When SnAlAg2 (P4/mmm, #123) is calculated with DFT-PBEsol, the Drude plasma energy (mean over directions) is 8.442 eV, the Drude plasma energy (in the basal plane) is 8.653 eV, the Drude plasma energy (along c) is 8.005 eV, the resistivity times mean free path, ρλ (mean over directions) is 8.917 10⁻¹⁶ Ω m², the resistivity times mean free path, ρλ (in the basal plane) is 8.292 10⁻¹⁶ Ω m² and the resistivity times mean free path, ρλ (along c) is 10.50 10⁻¹⁶ Ω m².
When ZnRuSrH6 (R3m, #160) (keeping the SrRuCdH6 lattice) is calculated with DFT-HSE06, the lowest optical phonon at the zone centre (negative if imaginary) is -62.01 cm⁻¹.
We ran DFT-PBEsol on Zn2AgZr3 (P4/mmm, #123) (-1.6% (001) biaxial strain) (remark: without LO-TO splitting) and found that its highest zone-center phonon frequency is 190 cm-1.
When ScInRb2S4 (P2/m, #10) is calculated with optPBE-vdW, the volume is 25.5 Å³/atom.
When Zn2PbCs2Se4 (C2/m, #12) is calculated with DFT-r2SCAN, the mean electron effective mass is 0.44 m_e.
When AlGa3As2Sb2 (R3m, #160) is calculated with DFT-PBEsol, the bulk modulus is 58 GPa.
We ran HISS on In3TlH4S4 (P1, #1) and found that its calculated smallest direct gap is 2.497 eV.
When AgCs2Cl7 (I4/mmm, #139) is calculated with AM05 (remark: doubtful: it includes the strain energy of another functional's geometry), the formation energy is -0.94 eV/atom.
When MoTa5 (P-1, #2) is calculated with DFT-PBEsol, the volume is 17.2 Å³/atom.
We ran DFT-r2SCAN on Ti3Zn2Ga (P4/mmm) (-1.5% biaxial strain in the (001) plane) (remark: without LO-TO splitting) and found that its highest zone-center phonon frequency is 265 cm-1.
When YCo2BSi (I4mm) is calculated with DFT-r2SCAN, the density is 6.340 g/cm³, the mean distance to the nearest neighbour is 2.262 Å, the lattice constant a is 3.705 Å, the lattice constant c is 9.377 Å and the mean distance from the Y site to its 16 nearest neighbours is 2.948 Å.
We ran MACE-MPA-0+D3(BJ) (machine-learned potential) on Zn3Cd2S4Se (I-4m2, #119) and found that its formation energy is -0.75 eV/atom.
When cubic Zr2C is calculated with DFT-PBEsol, the phonon-limited resistivity at 300 K is 16.1 μΩ cm.
We ran HSE12 on Ti3Te2 (I4/mmm) and found that its calculated band gap is 0.00 eV.
We ran PET-OMAD-S (machine-learned potential) on Zr4ZnGa (I422) and found that its volume is 19.5 Å³/atom.
We ran DFT-r2SCAN on AlB4P3As2 (R3m) (at 3 GPa) and found that its volume is 13.8 Å³/atom.
We ran DFT-PBEsol on Ti2MgB6 (P6/mmm, #191) and found that its bulk modulus is 224 GPa.
When cinnabar CdTe (P3121) is calculated with PET-MAD-S 1.6 (machine-learned potential), the lowest optical phonon at the zone centre (negative if imaginary) is 25.39 cm⁻¹.
We ran DFT-r2SCAN on Zn3Hg2S3Se2 (R3m, #160) and found that its mean electron effective mass is 0.08 m_e.
We ran MS0 on B2 VRu (Pm-3m) and found that its volume is 13.3 Å³/atom. When VRu (Pm-3m) is measured, the volume is 13.37 Å³/atom (diffraction).
We ran sX-LDA on HfSn2SiO6 (R3, #146) (-1% (0001) biaxial strain) and found that its calculated band gap is 2.20 eV.
When Ga3CdBa (F222, #22) is calculated with DFT-HSE06, the volume is 24.0 Å³/atom.
We ran DFT-PBEsol on V2Ru3Cu (P4/mmm) and found that its formation energy is -0.15 eV/atom.
We ran DFT-r2SCAN on PtAgYb2Sb2 (P-4m2, #115) and found that its volume is 24.6 Å³/atom.
We ran DFT-PBEsol on ZnCaBa2O4 (Cmmm, #65) (remark: doubtful: the cell and its end members may not have kept one structure) and found that its energy of mixing from Ca3ZnO4 and Ba3ZnO4 in the Cmmm structure is 102.7 meV/atom.
We ran vdW-DF-cx on K2CaMgAs2 (P-4m2) and found that its volume is 29.7 Å³/atom.
We ran Hartree-Fock on Rb3CsSe2 (P-4m2, #115) (keeping the CsRb3S2 lattice) and found that its calculated band gap is 7.79 eV.
We ran DFT-PBEsol on BaAsF (Cmcm) (+2% biaxial strain in the (001) plane, other dimensions held) and found that its energy relative to the unstrained cell is 6.171 meV/atom and its mean in-plane stress, positive in tension is 2.041 GPa.
When HgCu2GeS2Te2 (C2, #5) (-1% (010) biaxial strain) is calculated with PET-OMat-S (machine-learned potential), the lowest optical phonon at the zone centre (negative if imaginary) is 37.08 cm⁻¹.
We ran r2SCANh on In4AlSb4As (Imm2) and found that its calculated band gap is 0.66 eV.
We ran DFT-HSE06 on TaAg2Cu3 (P4mm) and found that its lowest optical phonon at the zone centre (negative if imaginary) is 69.85 cm⁻¹.
When SiGeO4 (Cc, #9) is calculated with DFT-r2SCAN, the static dielectric constant is 4.3.